DFT results

Q: What does r²SCAN give for Cu2In2SnSb (R3m) (remark: doubtful)?
A: The density of states within about 0.2 eV of the Fermi level is 0.314 states/eV per atom.

Task: estimate the AM05 result for Pd<sub>2</sub>PtHg<sub>2</sub>O<sub>8</sub> (C2/m, No. 12).
Answer: theoretical smallest direct gap 0.952 eV

Task: estimate the PET-OMat-S (machine-learned potential) result for W2Ru5Al (Amm2) (on the lattice of W2Ru5Co).
Answer: shear modulus (Hill average) 98.40 GPa, Young's modulus (Hill average) 267.3 GPa, Poisson's ratio (Hill average) 0.358, longitudinal speed of sound in a polycrystal 5.751 km/s, transverse speed of sound in a polycrystal 2.703 km/s and elastic Debye temperature 377.0 K

Q: What does GGA-PBEsol give for Mo10B4AsP (I422) (+2% uniaxial strain along [100])?
A: The volume is 12.5 Å³ per atom.

Task: estimate the GW (G0W0@HSE06) result for Ge<sub>4</sub>SiC<sub>3</sub> (Pmm2, No. 25).
Answer: theoretical smallest direct gap 1.312 eV

Q: What does HSE give for SnGaBr<sub>5</sub> (Immm, No. 71)?
A: The theoretical band gap is 1.00 eV.

Task: estimate the WC result for In2Al2NSb3 (Pmm2).
Answer: density of states within about 0.2 eV of the Fermi level 0.130 states/eV per atom

Task: estimate the SCAN+rVV10 result for C14H18Ag2Cl4As2 (C2/m).
Answer: density of states within about 0.4 eV of the Fermi level 0.074 states/eV per atom

Task: estimate the r2SCAN+rVV10 result for ordered WS<sub>1.5</sub>Se<sub>0.5</sub> (Cm, No. 8) (biaxial ε<sub>∥</sub> = +2.4%, (100) plane) (remark: doubtful).
Answer: mean electron effective mass 0.42 electron masses

Task: estimate the GGA-PBEsol result for MoNi<sub>3</sub> (R-3m, No. 166).
Answer: density of states within about 0.2 eV of the Fermi level 1.557 states/eV per atom, mean Fermi velocity 2.419 10⁵ m/s, spin polarisation near the Fermi level -26.92 %, shear modulus (Hill average) 62.69 GPa, Young's modulus (Hill average) 172.3 GPa and elastic constant C11 326.6 GPa

Task: estimate the WC result for zinc-blende BeSe (F-43m) (-3% biaxial strain in the (111) plane, other dimensions held).
Answer: theoretical smallest direct gap 4.314 eV
Experiment gives unstrained BeSe (zincblende, F-43m) a smallest direct gap of 5.5 eV (direct gap at zone centre).

Task: estimate the HISS result for Sc<sub>4</sub>TiCd<sub>5</sub> (P4/mmm, No. 123).
Answer: theoretical band gap 0.00 eV

Q: What does HSE give for Al<sub>6</sub>N<sub>2</sub>P<sub>3</sub>As (P3m1, No. 156) (2 GPa)?
A: The theoretical smallest direct gap is 0.190 eV.

Task: estimate the HSE result for cadmium aluminate (CdAl<sub>2</sub>O<sub>4</sub>) (P2<sub>1</sub>/m, No. 11).
Answer: density 5.353 g/cm³, mean distance to the nearest neighbour 1.941 Å, lattice constant a 5.558 Å, lattice constant b 3.723 Å, lattice constant c 7.047 Å and β of the conventional cell 101.4 °

Task: estimate the r2SCAN+D3(BJ) result for cyclododecasulfur (sulfur) (biaxial ε<sub>∥</sub> = +0.8%, (010) plane).
Answer: lattice constant a 4.665 Å, lattice constant b 9.083 Å, lattice constant c 14.65 Å, density 2.059 g/cm³, mean distance to the nearest neighbour 2.050 Å and shortest distance from S to its first shell of neighbours 2.049 Å
As measured, S (Pnnm) has a = 4.725, b = 9.104, c = 14.532 Å (diffraction, on the paper's own axes). As measured, unstrained S (cyclododecasulfur (S12), orthorhombic, Pnnm) has a density of 2.02 g/cm³ (single crystal, X-ray).

Q: What does r2SCAN+D3(BJ) give for NaLiV<sub>2</sub>S<sub>4</sub> (P-3m1, No. 164)?
A: The formation energy is -1.37 eV per atom.

Q: What does PET-OMat-S (machine-learned potential) give for Ti<sub>2</sub>Cr<sub>2</sub>C<sub>3</sub> (R-3m, No. 166) (remark: without LO-TO splitting)?
A: The highest zone-center phonon frequency is 642 cm⁻¹.

Q: What does vdW-DF2 give for Sc<sub>3</sub>Zr<sub>3</sub>MnSb<sub>2</sub> (P-62m, No. 189)?
A: The density of states within about 0.2 eV of the Fermi level is 1.340 states/eV per atom.

Task: estimate the r²SCAN result for IrCo6Ni5 (Cmmm) (+1.5% uniaxial strain along [001]).
Answer: density of states within about 0.4 eV of the Fermi level 0.845 states/eV per atom, spin polarisation near the Fermi level -60.80 %, largest spin moment on one atom 2.025 μB, energy relative to the unstrained cell 1.505 meV/atom and uniaxial stress, positive in tension 3.005 GPa

Task: estimate the r²SCAN result for Co2PdSiO4 (Fmm2) (+1.5% biaxial strain in the (001) plane).
Answer: lattice constant a 6.704 Å, lattice constant b 6.738 Å, lattice constant c 8.351 Å, density 5.571 g/cm³, mean distance to the nearest neighbour 1.799 Å and shortest distance from O to its first shell of neighbours 1.633 Å

Task: estimate the r2SCAN0 result for Cs3TeO3F3 (R3).
Answer: theoretical smallest direct gap 5.858 eV

Q: What does r²SCAN give for wurtz-stannite MgCu<sub>2</sub>SiS<sub>4</sub>?
A: The volume is 18.6 Å³ per atom.
Experimentally, MgCu2SiS4 (Pmn21) has a volume of 18.83 Å³/atom (293 K, diffraction).

Task: estimate the GGA-PBEsol result for Au<sub>3</sub>GaSbBi (P2<sub>1</sub>/m, No. 11) (at the lattice parameters of Au<sub>3</sub>InSbBi).
Answer: mean distance to the nearest neighbour 2.717 Å and mean distance from the Ga site to its 5 nearest neighbours 2.680 Å

Q: What does GGA-PBEsol give for KSmSe<sub>2</sub> (R-3m, No. 166) (ε_[11-20] = +2%, uniaxial)?
A: The lattice constant c is 22.34 Å, the density is 4.837 g/cm³, the mean distance to the nearest neighbour is 3.006 Å, the shortest distance from K to its first shell of neighbours is 3.300 Å, the longest distance from K to its first shell of neighbours is 3.315 Å and the mean transverse strain is -0.621 %.